{"formula": "LaOH", "sg": "P4/nmm, tetragonal", "case": "nitrogen-on-oxygen substitution (NO), 12.5% N", "xc": "DFT-PBEsol", "calculated widest gap near the Fermi level [eV]": 1.861, "calculated gap between filled and empty levels [eV]": 0.000}
{"formula": "Ti6C5N", "sg": "C2/m, monoclinic", "case": "(010) surface plane, 13.5 Å film", "xc": "DFT (LDA)", "work function [eV]": 4.28}
{"formula": "Bi3Sb3SeS2Te6", "sg": "Cm", "xc": "r2SCAN+D4", "calculated band gap [eV]": 0.23}
{"formula": "Al2AsBi", "sg": "P3m1, trigonal", "xc": "LAK", "remark": "doubtful: it includes the strain energy of another functional's geometry", "formation energy [eV/atom]": -0.14}
{"formula": "RhCo", "sg": "R-3m, rhombohedral", "case": "(10-10) surface plane, 3.8 Å film", "xc": "PET-OMat-S (machine-learned potential)", "surface energy [J/m2]": 2.26}
{"formula": "ordered InSe0.5S0.5", "sg": "P-3m1, trigonal", "case": "neutral sulfur vacancy (VS), under -1.5% of biaxial strain in the (0001) plane, 32-atom cell", "xc": "PBE+D3(BJ)", "mean outward shift of the defect site's first shell of neighbours [Å]": -0.252, "largest shift of a host atom [Å]": 0.253}
{"formula": "Ba2GeSi", "sg": "Amm2", "xc": "AM05", "remark": "doubtful: it includes the strain energy of another functional's geometry", "formation energy [eV/atom]": -0.62}
{"formula": "211 MAX phase Nb2AlC", "case": "neutral aluminum vacancy (VAl), under -0.75% of biaxial strain in the (0001) plane (on the ordered crystal's own axes), 32-atom cell", "xc": "DFT-PBE", "density of states within about 0.4 eV of the Fermi level [states/eV per atom]": 0.470}
{"formula": "TaMoN", "sg": "P4/nmm, tetragonal", "xc": "DFT-r2SCAN", "lattice constant a [Å]": 3.081, "lattice constant c [Å]": 7.829, "measured": "a = 3.081, c = 7.8 Å (diffraction)"}
{"formula": "Cd2PI", "sg": "P3m1, trigonal", "case": "(11-20) surface plane, 8.7 Å film", "xc": "revTPSS", "ionization energy [eV]": 5.25}
{"formula": "Ba2ZrTiO6", "sg": "P4/mmm", "xc": "DFT-PBE", "remark": "doubtful: it includes the strain energy of another functional's geometry", "energy of mixing from BaTiO3 and BaZrO3 in the Pm-3m structure [meV/atom]": 7.920}
{"formula": "LiGaS2", "sg": "Pmn21, orthorhombic", "case": "neutral sulfur vacancy (VS) (next to 1 Ga and 3 Li), 32-atom cell, from the pure elements", "xc": "DFT-PBEsol", "formation energy [eV]": 1.60}
{"formula": "orthorhombic GeS", "sg": "Pnma", "case": "sheet, 2 layers", "xc": "r2SCAN+rVV10", "electron affinity [eV]": 3.46, "measured": "GeS (Pnma): electron affinity = 4.11 eV (photoemission ionisation energy minus band gap)"}
{"formula": "orthorhombic ZnSiN2", "case": "(100) surface plane, 7.9 Å film", "xc": "DFT-PBEsol", "electron affinity [eV]": 3.56}
{"formula": "C54 TiSi2", "sg": "Fddd, orthorhombic", "case": "(001) surface plane, 4.2 Å film", "xc": "DFT-r2SCAN", "calculated band gap [eV]": 0.00, "measured": "bulk TiSi2 (Fddd): band gap = 0 eV (a metal, no gap)"}
{"formula": "epsilon-FeSi", "sg": "P213, cubic", "xc": "optB86b-vdW", "remark": "doubtful: it includes the strain energy of another functional's geometry", "formation energy [eV/atom]": -0.53, "measured": "formation enthalpy = -18.8 kcal/mol (293 K, aluminium solution calorimetry)"}